| compound | space group | system | functional | remark | result | experiment |
|---|---|---|---|---|---|---|
| La3Pt3In3H2 | P-62m | - | r²SCAN | - | formation energy -0.94 eV/atom | - |
| (111)-oriented silicon strained by −2.5% and fully capped with CH3 and SiH3 groups in a 2:1 ratio | - | - | HSE | - | ionisation potential 4.33 eV | - |
| three-coordinated O vacancy next to Ti and Sr dopants in HfO2 (Δμ(O) = −4.5 eV) | - | - | VASP (HSE06 single points, Freysoldt) | - | correlation energy U 0.988 eV; binding energy 2.96 eV | - |
| β-Li3PO4 | Pmn21 | - | PET-OMat, on slabs that it relaxed and DFT didn't | - | mean surface energy of the equilibrium shape, from slabs that a learned potential alone relaxed 0.54 J/m²; share of the equilibrium shape on its main form of face, from slabs that a learned potential alone relaxed 56 %; flatness of the equilibrium shape, from slabs that a learned potential alone relaxed 1.14; elongation of the equilibrium shape, from slabs that a learned potential alone relaxed 1.64; sphericity of the equilibrium shape, from slabs that a learned potential alone relaxed 0.84 | - |
| Th2Zn | I4/mcm | (101) surface | GGA-PBE | - | work function 3.28 eV | - |
| Al2(CN2)3 | C2/m | - | r²SCAN | - | magnetic moment 0.00 μB/atom | - |
| Cs3ZnCl5 | I4/mcm | - | r2SCAN+rVV10 | - | depth of the self-trapped hole's level 2.36 eV; hole self-trapping energy 0.74 eV | - |
| LaAlN2 | P21/c | - | r2SCAN+rVV10 | - | density 5.52 g/cm³; energy above competing phases 67 meV/atom; cohesive energy 5.98 eV/atom | - |
| fluorite-type PbF2 | - | (111)-oriented surface | r²SCAN | - | ionization potential 6.69 eV | - |
| impurity atom of germanium in the Al26Ga22N48 lattice | - | - | HSE (32% exact exchange) | - | energy over the unstrained binaries 11 meV per cation | - |
| USbAs | P4/nmm | - | r²SCAN | - | volume 24.9 Å³/atom | volume = 24.32 Å³/atom (diffraction) |
| copper containing trace platinum at 400 °C under an applied −1.5 GPa | - | - | PBEsol barriers and modes in the five-frequency model | positive pressure is hydrostatic tension | log10 of the solute's D in cm²/s -20.11 | - |